First-principles data

Within HSE06+D3, BaSnS3 in #62 is found to have a magnetic moment of 0.00 Bohr magnetons per atom.

AgAl3As2Te2 in P-4m2 was studied in DFT (r2SCAN), where its K0 equals 60 GPa.

Within r2SCAN+rVV10, MgGeF6 in #148 is found to have a magnetic moment of 0.00 Bohr magnetons per atom.

the BiInO4(010) surface in #65 was studied in r2SCAN+rVV10, where its VBM depth below vacuum equals 7.82 eV.

DyFe2Al in P-3m1 was studied in DFT (r2SCAN), where its volume equals 16.7 Å³ per atom.

Within DFT (r2SCAN), Sc4SiS3 in #65 (ISPIN = 1) is found to have a formation energy of -1.80 eV atom⁻¹.

Within r2SCAN+DMFT at 600 K, Hf4TiN4 in #87 is found to have a relative DMFT spectral weight of the magnetic ions at the poorer gap edge (taken as 0 for no gap or a gap set by a wide band) of 0.00 %.

Within DFT (r2SCAN), BeCdSi2As4 in #82 is found to have a high-frequency dielectric constant ε∞ (r2SCAN) of 10.68.

Within DFT (r2SCAN), Zr2Ta3Ge4 in Pnma is found to have a modulus of rigidity (G) of 96 GPa and an elastic modulus of 244 GPa.

Sc4V2O9 in #165 was studied in r2SCAN+U, where its maximum on-site magnetic moment equals 1.52 μB, its saturation magnetic polarisation Js equals 0.00 T and its energy of the lowest non-ferromagnetic order relative to the ferromagnetic state equals -7.5 meV per magnetic atom.

C6H2N2TeBr2 in #14 was studied in DFT (r2SCAN), where its volume equals 16.4 Å³ per atom. Experiment gives it a volume of 15.43 Å³/atom (173 K, diffraction).

Within r2SCAN+rVV10, the As4S3(201) surface in #62 is found to have a surface energy of 0.19 J m-2.

Within DFT (r2SCAN), MnTh2N3 in #71 is found to have a modulus of rigidity (G) of 111 GPa and an elastic modulus of 281 GPa.

Within HSE06+D3, Cd4ZnSe5 in #36 is found to have a formation energy of -0.71 eV atom⁻¹.

Li3WO4 in #13 was studied in DFT (r2SCAN), where its volume equals 8.9 Å³ per atom.

perovskite BiInO3 in #33 was studied in DFT (r2SCAN), where its theoretical density equals 8.73 g/cm3, its E_compound − E_competing phases equals 29 meV per atom and its cohesion energy equals 4.18 eV atom⁻¹.